Calculated properties

- ordered Sn0.125Ge0.125Si0.75O2 (space group C2/m, #12): rev-vdW-DF2 mean atomic volume 9 Å³ per atom
- RuZnB4 (space group Pmm2): PET-OMat-S (machine-learned potential) mean atomic volume 9 Å³ per atom
- CuAl2-type Ta2Ni (space group I4/mcm, #140): DFT (LDA) mean atomic volume 15 Å³ per atom; vs experiment: volume 15.69 Å³/atom (diffraction)
- beta1-NiZn (space group P4/mmm): SevenNet-0 (machine-learned potential) mean atomic volume 12 Å³ per atom; vs experiment: volume 12.19 Å³/atom (diffraction)
- TaNbC2 (space group P-6m2): DFT-PBEsol mean atomic volume 11 Å³ per atom
- ordered Ge0.5Sn0.5O2 (space group Pmmm, #47): DFT-PBEsol mean atomic volume 11 Å³ per atom
- MgFeF4 (space group Cmmm): MACE-MPA-0 (machine-learned potential) mean atomic volume 12 Å³ per atom
- MgS2 (space group R-3m, #166): DFT-PBEsol mean atomic volume 20 Å³ per atom
- graphite (C) (space group P63/mmc, #194): DFT (LDA) mean atomic volume 9 Å³ per atom; vs experiment: volume 8.82 Å³/atom (diffraction)
- ordered Sc0.375Ga0.25Al0.375N (space group Pm, #6): PET-OMat-S (machine-learned potential) mean atomic volume 12 Å³ per atom
- TaP (space group I41md, #109): DFT-PBEsol mean atomic volume 16 Å³ per atom
- pyrite-type SnO2: rigid-ion Morse (force field) mean atomic volume 11 Å³ per atom; vs experiment: SnO2 (P42/mnm): volume 11.92 Å³/atom (diffraction)